DFT results

| compound | space group | system | theory | remark | result | expt. |
|---|---|---|---|---|---|---|
| dhcp copper(10-10) | - | 4.5-Å-thick slab | DFT (LDA) | doubtful: the k-mesh, or the interpolation on it, may be too coarse | electronic density of states near the Fermi level (within about 0.2 eV) 0.349 states/eV per atom | - |
| TaMo(100) | Cmmm, #65 | 8.0-Å-thick slab | DFT-PBE | - | electronic density of states near the Fermi level (within about 0.2 eV) 1.104 states/eV per atom | - |
| SrCo2As2 | I4/mmm, #139 | - | DFT-PBE | - | electronic density of states near the Fermi level (within about 0.2 eV) 0.998 states/eV per atom | - |
| HfGa(11-20) | P-6m2, #187 | 9.4-Å-thick slab | DFT-r2SCAN | - | electronic density of states near the Fermi level (within about 0.2 eV) 0.751 states/eV per atom | - |
| PdNi3 | - | (110) surface slab, ~8 Å thick ({111} of the parent cubic lattice), outermost Pd replaced by In | DFT-PBE | - | electronic density of states near the Fermi level (within about 0.2 eV) 1.508 states/eV per atom; spin polarization P close to the Fermi level -67.27 %; maximum local spin moment 0.608 Bohr magnetons | - |
| Fe2Co(100) | Fmmm, #69 | 7.1-Å-thick slab | DFT-PBE | - | electronic density of states near the Fermi level (within about 0.2 eV) 0.967 states/eV per atom; spin polarization P close to the Fermi level -70.09 %; maximum local spin moment 2.943 Bohr magnetons | - |
| fluorite-type cobalt disilicide(111) | Fm-3m, #225 | 18.3-Å-thick slab | DFT (LDA) | - | electronic density of states near the Fermi level (within about 0.2 eV) 0.469 states/eV per atom | - |
| TaWN2 | Pmn21, #31 | - | WC | - | electronic density of states near the Fermi level (within about 0.2 eV) 0.502 states/eV per atom | - |
| ordered NiGe0.5Si0.5 | - | (100) surface slab, ≈9 Å thick, Ge → Pd substitution at the outermost Ge sites | DFT (LDA) | - | electronic density of states near the Fermi level (within about 0.2 eV) 0.489 states/eV per atom | - |
| Co2NiAl | I4/mmm | - | DFT-PBEsol | - | electronic density of states near the Fermi level (within about 0.2 eV) 1.161 states/eV per atom; mean Fermi speed 2.285 10⁵ m/s; spin polarization P close to the Fermi level -63.84 %; maximum local spin moment 1.174 Bohr magnetons | - |
| NiPS3 (nickel hexathiohypodiphosphate) | C2/m, #12 | - | PBE+D3(BJ) | not the ground state | electronic density of states near the Fermi level (within about 0.2 eV) 0.272 states/eV per atom; spin polarization P close to the Fermi level -1.57 %; maximum local spin moment 1.221 Bohr magnetons | ordered moment = 1.05 μB (monoclinic layered honeycomb, for Ni, quoted from earlier experiment) |
| MnNiS2 | R-3m | (10-10) surface, 4.8 Å film | DFT (LDA) | - | electronic density of states near the Fermi level (within about 0.2 eV) 0.725 states/eV per atom; spin polarization P close to the Fermi level -2.08 %; maximum local spin moment 2.898 Bohr magnetons | - |
| ordered Mg0.25Cd0.75 | - | (0001) surface slab, ≈10 Å thick, Mg → Sc substitution at the outermost Mg sites | DFT-PBE | doubtful | electronic density of states near the Fermi level (within about 0.2 eV) 0.656 states/eV per atom | - |
| α-NaHg(001) | - | 10.7-Å-thick slab | DFT-PBEsol | - | electronic density of states near the Fermi level (within about 0.2 eV) 0.366 states/eV per atom | - |
| ordered W0.5Mo0.5N(100) | Imm2, #44 | 5.7-Å-thick slab | rev-vdW-DF2 | - | electronic density of states near the Fermi level (within about 0.2 eV) 0.395 states/eV per atom | - |
| ordered W0.5Mo0.5Si2(100) | C2/m, #12 | 15.7-Å-thick slab | optB88-vdW | - | electronic density of states near the Fermi level (within about 0.2 eV) 0.281 states/eV per atom | - |
| NbPS(001) | Immm, #71 | 6.0-Å-thick slab | DFT-r2SCAN | - | electronic density of states near the Fermi level (within about 0.2 eV) 0.343 states/eV per atom | - |
| ZrMo3Se3Te5 | Pm, #6 | isolated sheet, 2-layer stack | PBE+D3(BJ) | - | electronic density of states near the Fermi level (within about 0.2 eV) 0.441 states/eV per atom | - |
| WAlBi(100) | I4mm, #107 | 3.5-Å-thick slab | WC | - | electronic density of states near the Fermi level (within about 0.2 eV) 1.241 states/eV per atom | - |
| ZrGa2(010) | Cmmm, #65 | 6.5-Å-thick slab | DFT-PBEsol | - | electronic density of states near the Fermi level (within about 0.2 eV) 0.380 states/eV per atom | - |
| TaC | - | (001) film, about 11 Å thick, with Zr for the outermost Ta | DFT-PBEsol | - | electronic density of states near the Fermi level (within about 0.2 eV) 0.334 states/eV per atom | - |
| NbSe2 (niobium(IV) selenide) | P63/mmc, #194 | isolated sheet, 2-layer stack | optB88-vdW | - | electronic density of states near the Fermi level (within about 0.2 eV) 0.944 states/eV per atom | - |
| HfSi | P63/mmc | (11-20) surface, 5.6 Å film | DFT-PBE | - | electronic density of states near the Fermi level (within about 0.2 eV) 1.061 states/eV per atom | - |
| CoPtGeSi | P21 | - | DFT-PBE | - | electronic density of states near the Fermi level (within about 0.2 eV) 0.385 states/eV per atom | - |
| VSe2 (vanadium(IV) selenide) | P-3m1, #164 | isolated sheet, 4-layer stack | DFT (LDA) | not the ground state | electronic density of states near the Fermi level (within about 0.2 eV) 0.770 states/eV per atom; maximum local spin moment 0.000 Bohr magnetons | - |
| PtGe4(101) | P4/nbm, #125 | 7.6-Å-thick slab | DFT-r2SCAN | - | electronic density of states near the Fermi level (within about 0.2 eV) 0.272 states/eV per atom | - |
| Nb2VCN2(001) | I4/mmm, #139 | 20.0-Å-thick slab | PBE+rVV10L | - | electronic density of states near the Fermi level (within about 0.2 eV) 0.543 states/eV per atom | - |
| CaAg(010) | Cmcm, #63 | 5.7-Å-thick slab | PW91 | doubtful | electronic density of states near the Fermi level (within about 0.2 eV) 0.725 states/eV per atom | - |
| TiPtSe2Te2 | P3m1, #156 | - | r2SCAN+SOC | - | electronic density of states near the Fermi level (within about 0.2 eV) 0.339 states/eV per atom | - |
| VSe | P63/mmc | - | DFT-PBE | - | electronic density of states near the Fermi level (within about 0.2 eV) 0.843 states/eV per atom; mean Fermi speed 2.358 10⁵ m/s; spin polarization P close to the Fermi level 46.56 %; maximum local spin moment 1.788 Bohr magnetons | - |
| TiNbRu2(110) | P4/mmm, #123 | 4.3-Å-thick slab | DFT-PBEsol | - | electronic density of states near the Fermi level (within about 0.2 eV) 0.843 states/eV per atom | - |
| C16 Zr2Ni(101) | - | 10.2-Å-thick slab | DFT-PBE | - | electronic density of states near the Fermi level (within about 0.2 eV) 1.207 states/eV per atom | - |